MS2 run on MnAs (space group F-43m) (remark: doubtful: it includes the strain energy of another functional's geometry) finished: ΔE (vs. Pnma phase) = 458.7 meV per atom
LDA run on ordered Mo0.75W0.25S2 (space group Imm2, #44) finished: hole effective mass (harmonic mean over directions) = 0.657 m₀, GH = 51.60 GPa, VRH Young's modulus = 124.0 GPa, polycrystalline Poisson's ratio ν (Hill average) = 0.201
vdW-DF2 run on ordered In0.75Ga0.25Se0.75S0.25, two-dimensional (2D) nanosheet (remark: doubtful) finished: electron affinity χ = 4.6 eV
PET-OMat-S (machine-learned potential) run on Fe2Pt3Co3 (space group P-4m2) finished: minimum optical phonon frequency ω_min at the Γ point (imaginary modes negative) = 86.44 cm⁻¹
PBE run on WP (space group F-43m, #216), 10 GPa finished: V/N = 19 Å³/atom; vs expt.: WP (Pnma) at ambient pressure: volume = 14.39 Å³/atom (diffraction)
PBE run on ScSn3Si4 (space group Pm-3m, #221), under biaxial strain of +1.5% in the (001) plane finished: D_calc = 4.670 g/cm3, mean nearest-neighbour distance = 2.796 Å, shortest Sc–X distance (X in the first shell) = 2.796 Å, distance from Sc to its farthest first-shell neighbor = 2.857 Å, strain along the (001) plane normal = -0.692 %
PBE run on InCuSc2O4 (space group P-6m2, #187) finished: minimum optical phonon frequency ω_min at the Γ point (imaginary modes negative) = 37.82 cm⁻¹
PBEsol run on otavite (CdCO3) (space group R-3c, #167) finished: static dielectric constant ε0 = 10
PBE run on fcc Ir (space group Fm-3m) finished: bulk modulus K = 341 GPa; vs expt.: bulk modulus = 355 GPa (fcc, 300 K)
r2SCAN run on TiCu (space group P6_3/mmc, #194) (remark: doubtful) finished: minimum optical phonon frequency ω_min at the Γ point (imaginary modes negative) = 121.5 cm⁻¹
PBE run on PtNiGeSi (space group Pm, #6) finished: V/N = 15 Å³/atom
CHGNet 0.3.0 (machine-learned potential) run on α-Zr (space group P6_3/mmc, #194), +1.12% shear, axes [0001] and [1-100] finished: energy difference ΔE with respect to the unstrained lattice = 0.075 meV per atom, shearing stress = 0.089 GPa
PBE run on Cu3TeS3Cl (space group R3m, #160), under biaxial strain of +1% in the (11-20) plane (remark: doubtful) finished: hole effective mass (harmonic mean over directions) = 0.970 m₀
PBEsol run on Mg3Cd3S5Se (space group P3m1) finished: V/N = 24 Å³/atom
PBEsol run on ScSbSTe2 (space group Pm, #6) finished: E_f = -0.8 eV/atom
PBE+D3(BJ) run on Mo4Te3S5 (space group Cm), -1.5% biaxial strain in the (100) plane finished: calculated smallest direct gap = 0.868 eV
MACE-MPA-0 (machine-learned potential) run on ordered Ga0.5Al0.5As0.5Sb0.5 (space group R3m, #160) finished: bulk modulus K = 57 GPa
PBE run on ordered Ba0.5Sr0.5HfO3 (space group I-42m, #121) finished: calculated band gap = 3.8 eV
PBE run on Fe3NiB4 (space group Cm, #8), uniaxial strain ∥ [100]: +0.5% finished: total magnetic moment per atom = 0.2 Bohr magnetons per atom
PET-OMat-S (machine-learned potential) run on ilmenite-type MnNiO3, uniaxial strain ∥ [1-100]: +3% (remark: not the ground state) finished: V/N = 10 Å³/atom
r2SCAN run on Ta2ZrMoC2 (space group P3m1, #156) finished: E_f = -0.6 eV/atom
MACE-MPA-0 (machine-learned potential) run on CaBe2As2 (space group P-3m1, #164) finished: bulk modulus K = 74 GPa
LDA run on Cd2HgS2Se (space group P3m1, #156) (remark: doubtful: it includes the strain energy of another functional's geometry) finished: E_f = -0.5 eV/atom
PBE run on LaFe2Si2 (space group I4/mmm, #139) finished: V/N = 16 Å³/atom